DFT results

When CdO (Fm-3m) at ambient pressure is measured, the volume is 12.94 Å³/atom (diffraction). Calculations on monteponite (CdO) (16 GPa) with PBE yield an average volume per atom of 12.3 Å³ per atom. Calculations on Ti3GeO8 [Cm] (+3% isotropic strain within the (100) plane) with PBEsol yield an average volume per atom of 11.5 Å³ per atom. Calculations on W2CoAl5 [P4/mmm] with PBEsol yield an average volume per atom of 14.3 Å³ per atom. With PBE, we obtain for CoNiSi4 [I41/amd] (-0.8% [110] uniaxial strain) an electronic DOS in a window of about ±0.4 eV centered on the Fermi energy of 0.199 states/eV per atom, an energy difference ΔE with respect to the unstrained lattice of 0.583 meV per atom and a uniaxial stress (tension positive) of -1.698 GPa. Measurements on InSe (phase not stated) at ambient pressure find a band gap of 1.19 eV (single crystal, 293 K). Calculations on monoclinic InSe (1.5 GPa) with GW (G0W0@PBEsol) yield a calculated band-gap energy of 0.52 eV. With rev-vdW-DF2, we obtain for Ge2SbAsTe5 [P3m1] (+0.75% isotropic strain within the (0001) plane) a lattice parameter a of 4.244 Å, a c-axis length of 16.76 Å, a ρ_calc of 6.223 g cm⁻³, a nearest-neighbor distance averaged over all atoms of 2.966 Å, a smallest first-neighbour distance of arsenic of 2.878 Å and a maximum first-shell As–neighbour separation r_max of 3.056 Å. Calculations on Y2Fe17C3 [R-3m] with PBEsol yield a formation energy of -0.10 eV per atom. With PBE, we obtain for Sc3Al2N5 [R-3m] a conduction-band effective mass of 0.34 m_0.